Simulation summary

| Compound | Space group | Case | Method | Remark | Result | experimental value |
|---|---|---|---|---|---|---|
| WMo$_{3}$Se$_{6}$Te$_{2}$ | Imm2, No. 44 | neutral Se vacancy ($\mathrm{V_{Se}}$) (site 2 of 3), 24 atoms/cell | HSE | - | theoretical largest spacing between adjacent energy levels near the Fermi level 0.492 eV; theoretical E$_{LUMO}$ − E$_{HOMO}$ 0.492 eV | - |
| beta-TaNO | P2$_{1}$/c, No. 14 | - | rev-vdW-DF2 | - | theoretical largest spacing between adjacent energy levels near the Fermi level 2.003 eV; theoretical E$_{LUMO}$ − E$_{HOMO}$ 2.003 eV | band gap = 2.5 eV (approximate value) |
| Si$_{3}$Ge$_{2}$Sn | Pmm2, No. 25 | - | r2SCAN+rVV10 | - | theoretical largest spacing between adjacent energy levels near the Fermi level 0.219 eV; theoretical E$_{LUMO}$ − E$_{HOMO}$ 0.219 eV | - |
| Rb$_{2}$NaCrCl$_{6}$ | Fm$\bar{3}$m, No. 225 | Ti on the Cr site ($\mathrm{Ti_{Cr}}$), on 1 of 4 sublattice sites | HSE | - | theoretical largest spacing between adjacent energy levels near the Fermi level 1.847 eV; total spin magnetic moment of the cell 10 μ_B; maximum site-projected spin moment 2.932 μ_B | - |
| PbS$_{2}$ | Pa$\bar{3}$, No. 205 | In on the Pb site ($\mathrm{In_{Pb}}$), on 1 of 16 sublattice sites | LMBJ | - | theoretical largest spacing between adjacent energy levels near the Fermi level 0.842 eV; theoretical E$_{LUMO}$ − E$_{HOMO}$ 0.000 eV | - |
| Al$_{7}$P$_{4}$As$_{2}$Sb | R3m, No. 160 | - | B3LYP | - | theoretical largest spacing between adjacent energy levels near the Fermi level 1.376 eV; theoretical E$_{LUMO}$ − E$_{HOMO}$ 1.376 eV | - |
| TiS3 | P21/m | Zr substituting for Ti, 1 in 8 | LC-ωPBE | - | theoretical largest spacing between adjacent energy levels near the Fermi level 5.930 eV; theoretical E$_{LUMO}$ − E$_{HOMO}$ 5.930 eV | undoped TiS3 (P21/m): band gap = 1.0 eV |
| MgZn2S2Se | Cm | neutral Mg vacancy, 36-atom cell | DD-r2SCANH | - | theoretical largest spacing between adjacent energy levels near the Fermi level 2.757 eV; theoretical E$_{LUMO}$ − E$_{HOMO}$ 0.000 eV; total spin magnetic moment of the cell 2 μ_B; maximum site-projected spin moment 0.443 μ_B | - |
| In$_{2}$Al$_{4}$P$_{5}$Sb | Cm, No. 8 | neutral Al vacancy ($\mathrm{V_{Al}}$) (site 2 of 4), 36 atoms/cell | HSE | doubtful | theoretical largest spacing between adjacent energy levels near the Fermi level 0.633 eV | - |
| Be2Zn3S3Se2 | R3m | neutral Se vacancy (next to 4 Zn), 70-atom cell | DD-RSH-CAM | - | theoretical largest spacing between adjacent energy levels near the Fermi level 4.026 eV; theoretical E$_{LUMO}$ − E$_{HOMO}$ 4.026 eV | - |
| CsRb2Ag3Bi2 | R-3m | Pt substituting for Ag, 1 in 12 | r²SCAN | - | theoretical largest spacing between adjacent energy levels near the Fermi level 0.806 eV; theoretical E$_{LUMO}$ − E$_{HOMO}$ 0.000 eV | - |
| In$_{3}$Al$_{3}$N$_{4}$P$_{2}$ | P1, No. 1 | - | HISS | - | theoretical largest spacing between adjacent energy levels near the Fermi level 0.711 eV; theoretical E$_{LUMO}$ − E$_{HOMO}$ 0.711 eV | - |
| GeS$_{2}$ | P4$_{2}$/nmc, No. 137 | Sc on the Ge site ($\mathrm{Sc_{Ge}}$), on 1 of 8 sublattice sites | HSE06+D3(BJ) | - | theoretical largest spacing between adjacent energy levels near the Fermi level 1.786 eV; theoretical E$_{LUMO}$ − E$_{HOMO}$ 0.000 eV | undoped GeS2 (amorphous): optical gap = 3.07 eV |
| In$_{2}$Ga$_{2}$Al$_{3}$Sb$_{7}$ | Imm2, No. 44 | - | r2SCAN+D4 | - | theoretical largest spacing between adjacent energy levels near the Fermi level 0.828 eV; theoretical E$_{LUMO}$ − E$_{HOMO}$ 0.828 eV | - |
| β-B$_{3}$Si | - | Pt on the B site ($\mathrm{Pt_{B}}$) (site 2 of 4), on 1 of 24 sublattice sites | GGA-PBEsol | - | theoretical largest spacing between adjacent energy levels near the Fermi level 0.332 eV; theoretical E$_{LUMO}$ − E$_{HOMO}$ 0.000 eV | undoped B3Si (Imma): band gap = 2.0 eV (diffuse reflectance) |
| Ca$_{2}$SiS$_{4}$ | Fddd, No. 70 | Na on the Ca site ($\mathrm{Na_{Ca}}$), on 1 of 8 sublattice sites | HSE | - | theoretical largest spacing between adjacent energy levels near the Fermi level 2.967 eV; theoretical E$_{LUMO}$ − E$_{HOMO}$ 0.792 eV; maximum site-projected spin moment 0.277 μ_B | - |
| CuTi$_{2}$O$_{5}$ | C2/c, No. 15 | neutral O vacancy ($\mathrm{V_{O}}$) (2-fold site), 32 atoms/cell | HSE | doubtful: the result may owe much to the strain of another method's geometry | theoretical largest spacing between adjacent energy levels near the Fermi level 1.194 eV; theoretical E$_{LUMO}$ − E$_{HOMO}$ 1.194 eV | - |
| c-Si | - | substitutional Fe atom ($\mathrm{Fe_{Si}}$), on 1 of 32 sublattice sites | GW (G₀W₀@r2SCAN) | - | theoretical largest spacing between adjacent energy levels near the Fermi level 0.891 eV; theoretical E$_{LUMO}$ − E$_{HOMO}$ 0.891 eV | undoped Si (adamantine, Fd-3m): band gap = 1.12 eV (300 K) |
| MgPbSSe | P2/m, No. 10 | - | LAK | - | theoretical largest spacing between adjacent energy levels near the Fermi level 1.364 eV; theoretical E$_{LUMO}$ − E$_{HOMO}$ 1.364 eV | - |
| MgCd$_{2}$HgTe$_{4}$ | I$\bar{4}$2m, No. 121 | neutral Cd interstitial ($\mathrm{Cd_{i}}$), 40 atoms/cell | M06 | doubtful | theoretical largest spacing between adjacent energy levels near the Fermi level 1.170 eV | - |
| Ga3AlP4 | C2221 | In substituting for Al, 1 in 8 | SOGGA11-X | - | theoretical largest spacing between adjacent energy levels near the Fermi level 4.049 eV; theoretical E$_{LUMO}$ − E$_{HOMO}$ 4.049 eV | - |
| CsLiCdTe2 | I-4m2 | K substituting for Cs, 1 in 9 | HSE | - | theoretical largest spacing between adjacent energy levels near the Fermi level 2.352 eV; theoretical E$_{LUMO}$ − E$_{HOMO}$ 2.352 eV | - |
| gamma-Si3N4 | Fd-3m | Nb substituting for Si (6-fold site), 4.17% Nb | HSE | doubtful | theoretical largest spacing between adjacent energy levels near the Fermi level 2.154 eV | undoped Si3N4 (γ, spinel, Fd-3m): band gap = 5.05 eV |
| Li2SrAsH | Cmcm | - | BLYP | - | theoretical largest spacing between adjacent energy levels near the Fermi level 1.284 eV; theoretical E$_{LUMO}$ − E$_{HOMO}$ 1.284 eV | - |